DFT results

Q: What does sX-LDA give for AlSbSiS (P3m1)?
A: The theoretical E_g (direct) is 1.042 eV.

Q: What does GGA-PBEsol give for Cs2Sb2TeSe3 (P1)?
A: The effective mass of electrons is 0.57 m0.

Q: What does non-SCC DFTB (tight binding) give for moganite (SiO2) (C2/c) (+3% shear strain between [010] and [001])?
A: The strain energy E_s is 0.012 meV/atom and the shear stress σ_s is 0.017 GPa.

Task: estimate the HISS result for Ag2 Cu1 Sn2 (I4/mmm) (remark: without LO-TO splitting).
Answer: highest Γ-point phonon frequency 166 cm-1

Task: estimate the HSE06 hybrid DFT result for Sr2SH2 (P-3m1) (+6.75% shear strain between [1-100] and [0001]).
Answer: mean nearest-neighbour (NN) spacing 2.598 Å, shortest S–neighbor distance in the first coordination shell 2.926 Å and longest S–X distance (X = first-shell neighbor) 3.027 Å

Q: What does DFT-LDA give for SbAlPAs (Pmm2)?
A: The electronic DOS in a window of about ±0.2 eV centered on the Fermi energy is 0.250 states/eV per atom.

Task: estimate the GGA-PBEsol result for Fe1 Ni5 Pd2 (I4/mmm) (at 1.5 GPa).
Answer: R(589 nm) 73.54 %, RI at 589 nm 1.955, optical constant k at λ = 589 nm 4.563, RI at 193 nm 1.100 and optical constant k at λ = 193 nm 1.817

Task: estimate the GGA-PBEsol result for O4 Sr3 Zn1 (Pm-3m).
Answer: speed of sound (longitudinal, polycrystalline) 5.860 km/s, transverse sound velocity v_t of the polycrystalline aggregate 3.370 km/s and θ_D from the mean sound velocity 447.4 K

Task: estimate the GGA-PBEsol result for β-gallium nitride (-2.4% uniaxial strain along [110]).
Answer: softest optical mode frequency at q = 0 (negative if unstable) 538.5 cm-1, relative permittivity ε_r (electronic contribution, averaged over directions) 5.918 and directionally averaged long-wavelength refractive index 2.433
Experiment gives unstrained GaN (zinc blende, F-43m) an electronic permittivity of 5.35 (single crystal, 300 K). Experiment gives unstrained GaN (zincblende, F-43m) a refractive index of 2.34 (low-frequency value).

Q: What does MS0 give for ordered Sn0.5Ge0.5Pb5 (P3m1)?
A: The electronic DOS in a window of about ±0.4 eV centered on the Fermi energy is 0.258 states/eV per atom.

Task: estimate the OFR2 result for AlMoIrRh (Pmmm).
Answer: atomic volume 14 Å³ per atom

Task: estimate the PET-MAD-S 1.6 (machine-learned potential) result for ordered AlP0.6As0.4 (C2).
Answer: bulk modulus B_0 74 GPa

Q: What does GGA-PBEsol give for Cr1 Ni1 P1 Pt4 (P4/mmm)?
A: The bulk modulus B_0 is 238 GPa.

Task: estimate the r2SCAN meta-GGA result for Ga3SbAs4 (P3m1) (on the lattice of Ga3AlAs4).
Answer: electronic DOS in a window of about ±0.2 eV centered on the Fermi energy 0.308 states/eV per atom

Task: estimate the MS-PBEl result for Br3 Cd3 Sb1 (Pm).
Answer: heat of formation -0.6 eV/atom

Q: What does GLLB-SC give for Au3 Cu1 O8 Rb4 (Cm)?
A: The theoretical bandgap energy is 1.7 eV.

Task: estimate the GGA-PBEsol result for Co1 S5 U2 (C2/c) (+4.5% biaxial strain in the (001) plane).
Answer: total magnetic moment per atom 0.6 μB per atom

Task: estimate the GGA-PBEsol result for kyanite (Al2SiO5) (P-1) (-0.8% uniaxial strain along [100]).
Answer: atomic volume 9 Å³ per atom
Experiment gives unstrained Al2SiO5 (P-1) a volume of 9.17 Å³/atom (diffraction).

Q: What does GGA-PBEsol give for Ag3 Ba2 In4 Li1 (P-4m2)?
A: The atomic volume is 26 Å³ per atom.

Task: estimate the PET-OMat-S (machine-learned potential) result for dibarium ferrite (P4/mmm) (remark: not the ground state).
Answer: bulk modulus B_0 111 GPa

Q: What does WC give for anticotunnite magnesium germanide (+1.6% biaxial strain in the (001) plane)?
A: The electronic DOS in a window of about ±0.4 eV centered on the Fermi energy is 0.210 states/eV per atom.

Task: estimate the LC-ωPBE result for B2 Ba1 Hf1 O6 (R-3).
Answer: theoretical E_g (direct) 12.35 eV

Q: What does r2SCAN meta-GGA give for Cu3 Ni2 (Immm) (+1% biaxial strain in the (100) plane)?
A: The electronic DOS in a window of about ±0.2 eV centered on the Fermi energy is 0.885 states/eV per atom and the max. atomic spin moment m_s is 0.476 Bohr magnetons.

Task: estimate the N12 result for Ag4 Ir1 Ni3 (R3m) (remark: doubtful: it includes the strain energy of another functional's geometry).
Answer: heat of formation 0.2 eV/atom